Calculated properties

TaVGe (P4/nmm)
functional: mBEEF
atomic volume: 14.8 Å^3/atom

PbSnAs2 (I-42d)
functional: optB88-vdW
atomic volume: 30.4 Å^3/atom

LaAuGa2 (R-3m)
functional: HSE12s
atomic volume: 22.4 Å^3/atom

MgPb2HgTe4 (P2/m)
functional: DFT-PBEsol
atomic volume: 29.9 Å^3/atom

HfTi2SiO8 (Cmm2)
functional: DFT-PBEsol
atomic volume: 10.2 Å^3/atom

K2Li4BiSb (Pmm2), ε_[001] = -0.75%, uniaxial
functional: DFT-r2SCAN
atomic volume: 28.2 Å^3/atom

CdB2PbO6 (R-3), biaxial ε_∥ = +1.2%, (10-10) plane
functional: DFT-PBEsol
atomic volume: 11.4 Å^3/atom

KRbTlI3 (C2/c)
functional: DFT (LDA)
atomic volume: 41.4 Å^3/atom

Cs2SrS2O8 (R-3m)
functional: DFT (LDA)
atomic volume: 15.3 Å^3/atom

selenium trioxide (P6_322)
functional: PET-OMat-S (machine-learned potential)
atomic volume: 9.8 Å^3/atom
experimental value: SeO3 (P-421c): volume = 15.32 Å³/atom (diffraction)

CaThBr6 (C2/m)
functional: r2SCAN+D3(BJ)
atomic volume: 35.7 Å^3/atom

niobium diboride (Pmmn)
functional: DFT-HSE06
atomic volume: 10.5 Å^3/atom